{"compound": "MnTi2O4F3", "space_group": "Pmmm, No. 47", "method": "r²SCAN+rVV10", "formation energy [eV/atom]": -3.1}
{"compound": "monoclinic NiP2", "method": "HSE06 with spin-orbit coupling", "excess of the least direct gap over the band gap by HSE06 with spin-orbit coupling [eV]": 0.28, "narrowing of HSE06's band gap by spin-orbit coupling [eV]": 0.00}
{"compound": "LiMn5Ge2", "space_group": "I-42d", "method": "DFT (PBE)", "formation energy [eV/atom]": -0.1}
{"compound": "Ba2PbWO6", "space_group": "P21/c", "method": "r2SCAN meta-GGA", "calculated least direct gap [eV]": 2.31}
{"compound": "SrFeH8", "space_group": "Cmcm, No. 63", "system": "spin-restricted", "method": "DFT (PBE)", "volume [Å³/atom]": 9}
{"compound": "Cu2CdZrTe4", "space_group": "P-42m, No. 111", "method": "HSEsol", "formation energy [eV/atom]": -0.6}
{"compound": "VP2S6", "space_group": "Fdd2, No. 43", "method": "r²SCAN+rVV10", "largest atomic moment [μB]": 1.15, "magnetisation [T]": 0.06, "lead of parallel spins over the best other order [meV per magnetic atom]": 9}
{"compound": "Ca(ClO4)2", "space_group": "P-1, No. 2", "method": "r2SCAN meta-GGA", "volume [Å³/atom]": 15, "lab value": "Ca(ClO4)2 (Pbca): volume 13.46 Å³/atom (295 K, diffraction)"}
{"compound": "Fe8Ga3Al", "space_group": "Imm2, No. 44", "method": "r2SCAN meta-GGA", "largest atomic moment [μB]": 2.79, "magnetisation [T]": 1.58, "size of the spin polarisation at Fermi level [%]": 32, "lead of parallel spins over the best other order [meV per magnetic atom]": 89.9}
{"compound": "FeGa2Se4", "space_group": "I-4, No. 82", "method": "r2SCAN meta-GGA", "largest atomic moment [μB]": 3.35, "magnetisation [T]": 0.00, "lead of parallel spins over the best other order [meV per magnetic atom]": -5}
{"compound": "LiAg3O2", "space_group": "Ibam, No. 72", "method": "DFT (PBE)", "volume [Å³/atom]": 15, "lab value": "volume 14.10 Å³/atom (diffraction)"}
{"compound": "B2 TlCl", "method": "HSE06 hybrid DFT", "calculated least direct gap [eV]": 2.73, "lab value": "smallest direct gap 3.42 eV"}
{"compound": "La2CoCrO6", "space_group": "P21/c, No. 14", "method": "r²SCAN+U", "density [g/cm³]": 7.02, "energy above competing phases [meV/atom]": 0}
{"compound": "Rb2Te5", "space_group": "C2/m, No. 12", "method": "HSE06 hybrid DFT", "calculated least direct gap [eV]": 1.09}
{"compound": "Cs5GdS4", "space_group": "P21212, No. 18", "method": "DFT (PBE)", "calculated band gap [eV]": 1.9}
{"compound": "K3Ag3As2", "space_group": "R-3m, No. 166", "method": "r²SCAN+rVV10", "volume [Å³/atom]": 27, "lab value": "volume 27.64 Å³/atom (diffraction)"}
{"compound": "MnNb3O6", "space_group": "Immm, No. 71", "method": "r2SCAN meta-GGA", "density [g/cm³]": 6.05, "cohesive energy [eV/atom]": 6.48}
{"compound": "Ti5B4S3", "space_group": "P-6m2, No. 187", "method": "DFT (PBE)", "formation energy [eV/atom]": -1.2}
{"compound": "Sr2CuF6", "space_group": "I4/mmm, No. 139", "method": "r2SCAN meta-GGA", "largest atomic moment [μB]": 0.74, "magnetisation [T]": 0.00, "lead of parallel spins over the best other order [meV per magnetic atom]": -2}
{"compound": "CaThF6", "space_group": "Pmma, No. 51", "method": "r2SCAN meta-GGA", "formation energy [eV/atom]": -4.4}
{"compound": "ZnGeAsP", "space_group": "I212121, No. 24", "method": "r2SCAN meta-GGA", "volume [Å³/atom]": 21}
{"compound": "RbHg2", "space_group": "P63/mmc, No. 194", "system": "spin-restricted", "method": "r2SCAN meta-GGA", "density [g/cm³]": 8.21, "cohesive energy [eV/atom]": 0.81, "states at Fermi level [per eV per atom]": 0.47, "lab value": "RbHg2 (KHg2 type, Imma): density 8.06 g/cm³"}
{"compound": "Rb2ScInF6", "space_group": "Fm-3m, No. 225", "method": "HSE06 hybrid DFT", "calculated least direct gap [eV]": 4.77}
{"compound": "GeCl", "space_group": "P-3m1, No. 164", "method": "HSE06 hybrid DFT", "calculated band gap [eV]": 1.1}